{"formula": "beta-germanium nitride", "case": "Ni at the Ge position (Ni_Ge), x_Ni = 4.17%", "xc": "hybrid DFT (HSE06)", "remark": "doubtful", "theoretical largest eigenvalue gap in the neighborhood of the Fermi level [eV]": 1.113}
{"formula": "Pb4SnS4Se", "sg": "No. 12", "case": "neutral Sn-on-Pb antisite defect (Sn_Pb) (next to 6 S), 30 atoms per supercell", "xc": "hybrid DFT (HSE06)", "remark": "doubtful: the cells may differ in a second way, such as a distortion that only some of them made, so their differences needn't come from the stated change", "theoretical largest eigenvalue gap in the neighborhood of the Fermi level [eV]": 0.667, "theoretical HOMO-LUMO energy gap ΔEHL [eV]": 0.667}
{"formula": "Na2B2Se7", "sg": "P-1", "case": "neutral Se vacancy (site 2 of 4), 44-atom cell", "xc": "hybrid DFT (HSE06)", "theoretical largest eigenvalue gap in the neighborhood of the Fermi level [eV]": 2.354, "theoretical HOMO-LUMO energy gap ΔEHL [eV]": 2.354}
{"formula": "GaAlCl4 (gallium(I) tetrachloroaluminate)", "sg": "No. 14", "case": "O at the Cl position (O_Cl) (site 2 of 4), 1/16 substitution", "xc": "hybrid DFT (HSE06)", "theoretical largest eigenvalue gap in the neighborhood of the Fermi level [eV]": 2.501, "theoretical HOMO-LUMO energy gap ΔEHL [eV]": 1.799, "net spin magnetization integrated over the cell [μB]": 1}
{"formula": "K2BC3N3", "sg": "Fdd2", "case": "Ge substituting for N (5-fold site), 1 in 12", "xc": "hybrid DFT (HSE06)", "theoretical largest eigenvalue gap in the neighborhood of the Fermi level [eV]": 1.198, "theoretical HOMO-LUMO energy gap ΔEHL [eV]": 1.198, "net spin magnetization integrated over the cell [μB]": 1, "largest on-site spin moment [μB]": 0.095}
{"formula": "corundum-type gallium oxide", "case": "Li at the Ga position (Li_Ga), 1/16 substitution", "xc": "hybrid DFT (HSE06)", "theoretical largest eigenvalue gap in the neighborhood of the Fermi level [eV]": 3.232, "theoretical HOMO-LUMO energy gap ΔEHL [eV]": 0.676, "net spin magnetization integrated over the cell [μB]": 2, "largest on-site spin moment [μB]": 0.519, "expt.": "undoped Ga2O3 (α, corundum, R-3c): band gap = 5.1 eV"}
{"formula": "ZnTe (zinc telluride)", "sg": "No. 216", "case": "vanadium at the Zn position, x_V = 12.5%", "xc": "revM06", "remark": "doubtful", "theoretical largest eigenvalue gap in the neighborhood of the Fermi level [eV]": 2.348, "theoretical HOMO-LUMO energy gap ΔEHL [eV]": 2.348, "expt.": "undoped ZnTe (sphalerite, F-43m): band gap = 2.25 eV (at Γ)"}
{"formula": "Zn5S3Te2", "sg": "No. 8", "case": "neutral Te vacancy (V_Te) (site 2 of 2), 30 atoms per supercell", "xc": "DFT (r2SCAN)", "theoretical largest eigenvalue gap in the neighborhood of the Fermi level [eV]": 1.194, "theoretical HOMO-LUMO energy gap ΔEHL [eV]": 1.194}
{"formula": "RbMnCl2Br", "sg": "No. 140", "xc": "hybrid DFT (HSE06)", "theoretical largest eigenvalue gap in the neighborhood of the Fermi level [eV]": 5.257, "theoretical HOMO-LUMO energy gap ΔEHL [eV]": 5.257, "largest on-site spin moment [μB]": 4.517}
{"formula": "Hg2Zn2S3Se", "sg": "No. 6", "case": "neutral S vacancy (V_S) (site 3 of 3), 32 atoms per supercell", "xc": "DFT-PBEsol", "theoretical largest eigenvalue gap in the neighborhood of the Fermi level [eV]": 1.188, "theoretical HOMO-LUMO energy gap ΔEHL [eV]": 1.188}
{"formula": "K2NaInI4", "sg": "No. 10", "xc": "r²SCAN+D3(BJ)-ATM", "theoretical largest eigenvalue gap in the neighborhood of the Fermi level [eV]": 3.084, "theoretical HOMO-LUMO energy gap ΔEHL [eV]": 3.084}
{"formula": "Cu2CdSnTe4", "sg": "No. 121", "case": "Bi at the Cd position (Bi_Cd), 1/4 substitution", "xc": "hybrid DFT (HSE06)", "theoretical largest eigenvalue gap in the neighborhood of the Fermi level [eV]": 0.396, "theoretical HOMO-LUMO energy gap ΔEHL [eV]": 0.000}
{"formula": "YSc4CuS8", "sg": "No. 160", "case": "neutral S vacancy (V_S) (next to 4 Sc), 28 atoms per supercell", "xc": "HSE12", "theoretical largest eigenvalue gap in the neighborhood of the Fermi level [eV]": 1.358, "theoretical HOMO-LUMO energy gap ΔEHL [eV]": 1.011}
{"formula": "Rb12Zn6PTe11", "sg": "P1", "xc": "TPSSh", "theoretical largest eigenvalue gap in the neighborhood of the Fermi level [eV]": 1.539, "theoretical HOMO-LUMO energy gap ΔEHL [eV]": 1.206, "largest on-site spin moment [μB]": 0.336}
{"formula": "Sb2AsS2", "sg": "No. 12", "xc": "hybrid DFT (HSE06)", "theoretical largest eigenvalue gap in the neighborhood of the Fermi level [eV]": 0.630, "theoretical HOMO-LUMO energy gap ΔEHL [eV]": 0.630}
{"formula": "Bi2OS2", "sg": "No. 67", "case": "Te at the S position (Te_S) (4-fold site), 1/12 substitution", "xc": "r²SCAN+D4", "theoretical largest eigenvalue gap in the neighborhood of the Fermi level [eV]": 0.919, "theoretical HOMO-LUMO energy gap ΔEHL [eV]": 0.919, "expt.": "undoped Bi2OS2 (tetragonal layered, CeOBiS2 type, P4/nmm): band gap = 0.99 eV (powder, diffuse reflectance)"}
{"formula": "In4Al2P3As3", "sg": "R3", "case": "neutral P-on-As antisite (site 2 of 3), 24-atom cell", "xc": "hybrid DFT (HSE06)", "theoretical largest eigenvalue gap in the neighborhood of the Fermi level [eV]": 1.424, "theoretical HOMO-LUMO energy gap ΔEHL [eV]": 1.424}
{"formula": "HfNAt", "case": "2D sheet", "xc": "DFT-PBEsol", "theoretical largest eigenvalue gap in the neighborhood of the Fermi level [eV]": 1.067, "theoretical HOMO-LUMO energy gap ΔEHL [eV]": 1.067}
{"formula": "MgHg3Zn2S6", "sg": "No. 8", "case": "Sb at the Zn position (Sb_Zn) (site 1 of 2), 1/6 substitution", "xc": "r²SCAN+D3(BJ)", "theoretical largest eigenvalue gap in the neighborhood of the Fermi level [eV]": 1.109, "theoretical HOMO-LUMO energy gap ΔEHL [eV]": 0.000}
{"formula": "MgTiIrGa", "sg": "No. 216", "case": "Nb at the Ti position (Nb_Ti), 1/16 substitution", "xc": "r²SCAN+rVV10", "theoretical largest eigenvalue gap in the neighborhood of the Fermi level [eV]": 1.207, "theoretical HOMO-LUMO energy gap ΔEHL [eV]": 0.000}
{"formula": "MgZn7S4Se4", "sg": "No. 156", "case": "neutral S vacancy (V_S) (site 3 of 4), 48 atoms per supercell", "xc": "DFT-PBEsol", "theoretical largest eigenvalue gap in the neighborhood of the Fermi level [eV]": 1.486, "theoretical HOMO-LUMO energy gap ΔEHL [eV]": 1.486}
{"formula": "TiPtS4", "sg": "P-3m1", "case": "neutral Ti-on-Pt antisite, 36-atom cell", "xc": "HSE12s", "theoretical largest eigenvalue gap in the neighborhood of the Fermi level [eV]": 0.724, "theoretical HOMO-LUMO energy gap ΔEHL [eV]": 0.724}
{"formula": "Mg2TaN3", "sg": "No. 15", "case": "P at the N position (P_N) (next to 3 Mg and 2 Ta), 1/24 substitution", "xc": "DD-PBE0", "theoretical largest eigenvalue gap in the neighborhood of the Fermi level [eV]": 2.486, "theoretical HOMO-LUMO energy gap ΔEHL [eV]": 2.486}
{"formula": "rhombohedral lanthanum aluminate", "case": "Ru at the Al position (Ru_Al), x_Ru = 7.14%", "xc": "hybrid DFT (HSE06)", "remark": "doubtful", "theoretical largest eigenvalue gap in the neighborhood of the Fermi level [eV]": 2.152, "expt.": "undoped LaAlO3 (R-3c): band gap = 5.6 eV (single crystal, optical measurement)"}
{"formula": "zircon lutetium orthovanadate", "case": "Er at the Lu position (Er_Lu), 1/6 substitution", "xc": "DFT-PBEsol", "theoretical largest eigenvalue gap in the neighborhood of the Fermi level [eV]": 1.401, "theoretical HOMO-LUMO energy gap ΔEHL [eV]": 0.650, "expt.": "undoped LuVO4 (I41/amd): band gap = 3.8 eV (single crystal)"}
{"formula": "Hg3Zn5S4Se4", "sg": "No. 6", "case": "neutral Hg-on-Zn antisite defect (Hg_Zn) (site 4 of 5), 32 atoms per supercell", "xc": "hybrid DFT (HSE06)", "theoretical largest eigenvalue gap in the neighborhood of the Fermi level [eV]": 1.350, "theoretical HOMO-LUMO energy gap ΔEHL [eV]": 1.350}
{"formula": "HfSn2S3Se3", "case": "Pb at the Sn position (Pb_Sn) (next to 4 S and 2 Se) in a sheet, x_Pb = 25%", "xc": "hybrid DFT (HSE06)", "theoretical largest eigenvalue gap in the neighborhood of the Fermi level [eV]": 0.867, "theoretical HOMO-LUMO energy gap ΔEHL [eV]": 0.867}
{"formula": "3R-copper indium oxide", "xc": "r²SCAN50", "theoretical largest eigenvalue gap in the neighborhood of the Fermi level [eV]": 4.876, "theoretical HOMO-LUMO energy gap ΔEHL [eV]": 4.876}
{"formula": "Cs3MoO3F3", "sg": "No. 146", "case": "Nb at the Mo position (Nb_Mo), 1/4 substitution", "xc": "hybrid DFT (HSE06)", "theoretical largest eigenvalue gap in the neighborhood of the Fermi level [eV]": 3.594, "theoretical HOMO-LUMO energy gap ΔEHL [eV]": 1.599, "net spin magnetization integrated over the cell [μB]": 1, "largest on-site spin moment [μB]": 0.358}
{"formula": "Hg2Zn3Se2Te3", "sg": "No. 8", "xc": "hybrid DFT (HSE06)", "theoretical largest eigenvalue gap in the neighborhood of the Fermi level [eV]": 0.746, "theoretical HOMO-LUMO energy gap ΔEHL [eV]": 0.746}
{"formula": "AuInTe2", "sg": "No. 60", "xc": "DD-RSH-CAM", "theoretical largest eigenvalue gap in the neighborhood of the Fermi level [eV]": 1.896, "theoretical HOMO-LUMO energy gap ΔEHL [eV]": 1.896}
{"formula": "Cu2InGaS4", "sg": "I-42m", "xc": "DFT-PBEsol", "theoretical largest eigenvalue gap in the neighborhood of the Fermi level [eV]": 0.239, "theoretical HOMO-LUMO energy gap ΔEHL [eV]": 0.239}